{"formula": "NbSe2Cl2", "case": "two-dimensional structure, uniaxial ΔL/L0 = +1% along the in-plane direction orthogonal to a shortest lattice vector", "xc": "HSE12", "ionization energy [eV]": 6.11}
{"formula": "BeCdHgTe3", "sg": "P3m1", "xc": "LDA", "directionally averaged hole effective mass (harmonic mean) [m0]": 0.137}
{"formula": "RuIrNi2Al4", "sg": "Pmm2", "case": "(001) biaxial strain, ε = +1.5%", "xc": "r²SCAN", "longest Ir bond length in the first coordination shell [Å]": 3.027, "out-of-plane strain normal to (001) [%]": -1.122}
{"formula": "BeHgZn2S4", "sg": "R3m", "xc": "BEEF-vdW", "B0 [GPa]": 64}
{"formula": "TaPd", "sg": "P4/nmm", "xc": "BLYP", "heat of formation [eV per atom]": -0.35}
{"formula": "CrRu2Ir6", "sg": "C2/m", "xc": "r2SCAN+rVV10", "electronic density of states near the Fermi level (within about 0.2 eV) [states/eV per atom]": 0.861}
{"formula": "Ba4GeBr10", "sg": "I4/m", "xc": "PET-OMat-S (machine-learned potential)", "C11 [GPa]": 43.38, "C12 [GPa]": 18.20, "C13 [GPa]": 14.80, "C33 [GPa]": 48.02, "C44 [GPa]": -5.57}
{"formula": "CeAu4ZnGa", "sg": "I-4m2", "xc": "PBEsol", "electronic density of states near the Fermi level (within about 0.4 eV) [states/eV per atom]": 1.588, "electron spin polarization in an energy window around EF [%]": 36.57, "maximum site-projected spin moment [μ_B]": 0.424}
{"formula": "lithium cesium tungstate", "sg": "I-4", "xc": "PET-OMat-S (machine-learned potential)", "cell volume per atom [Å³/atom]": 23.1}
{"formula": "antiperovskite Ca3SnO", "xc": "OFR2", "cell volume per atom [Å³/atom]": 21.9, "expt.": "volume 22.59 Å³/atom (diffraction)"}
{"formula": "Sr2UNiO6", "sg": "Fm-3m", "xc": "HSE06", "remark": "doubtful", "directionally averaged hole effective mass (harmonic mean) [m0]": 1.179}
{"formula": "Tl2NiCl5", "sg": "I4mm", "xc": "HISS", "conduction-band effective mass [m0]": 1.52}
{"formula": "PbBeZn2Se4", "sg": "P3m1", "xc": "TASK", "directionally averaged hole effective mass (harmonic mean) [m0]": 0.478}
{"formula": "Hf2TaZrS8", "sg": "P3m1", "xc": "r²SCAN", "calculated Eg [eV]": 0.00}
{"formula": "Ag2SiSe3", "sg": "Cc", "xc": "B1WC", "calculated Eg [eV]": 1.97}
{"formula": "YGaO3", "sg": "Pm-3m", "xc": "mBJ", "calculated Eg [eV]": 3.80}
{"formula": "MnP-type vanadium(II) sulfide", "case": "(010) biaxial strain, ε = -0.8%", "xc": "PBEsol+DMFT", "calculated Eg [eV]": 0.00}
{"formula": "Rn", "sg": "Fm-3m", "xc": "LDA", "cell volume per atom [Å³/atom]": 54.8}
{"formula": "Cu2Au3Sn", "sg": "Cmmm", "xc": "r²SCAN", "electronic density of states near the Fermi level (within about 0.2 eV) [states/eV per atom]": 0.280, "VRH shear modulus G [GPa]": 19.27, "Hill-averaged Young's modulus [GPa]": 55.06, "ν_VRH": 0.428, "longitudinal wave speed cL in a polycrystal [km s⁻¹]": 3.309, "polycrystalline shear wave velocity [km s⁻¹]": 1.171}
{"formula": "Ni3Cu3Ga2", "sg": "Pmmm", "case": "+3% biaxial strain in the (010) plane", "xc": "PBEsol", "electronic density of states near the Fermi level (within about 0.2 eV) [states/eV per atom]": 0.314, "elastic strain energy [meV per atom]": 11.61, "half-trace of the in-plane stress tensor (compression negative) [GPa]": 5.010}
{"formula": "BiNS2F6", "sg": "Cmmm", "case": "shear strain of +2.25% between the [100] and [010] directions", "xc": "GW (G0W0 from HSE06)", "calculated lowest direct bandgap [eV]": 5.641}
{"formula": "ordered BaAl0.5Ga0.5SnH", "sg": "P3m1", "case": "+2.25% [0001] uniaxial strain, lateral dimensions fixed", "xc": "PBEsol", "conduction-band effective mass [m0]": 0.07}
{"formula": "Os2Rh5Cu", "sg": "I4/mmm", "xc": "PET-OMat-S (machine-learned potential)", "B0 [GPa]": 253}
{"formula": "MgSc2Te4", "sg": "R-3m", "xc": "PET-MAD-S 1.6+D3(BJ) (machine-learned potential)", "B0 [GPa]": 32}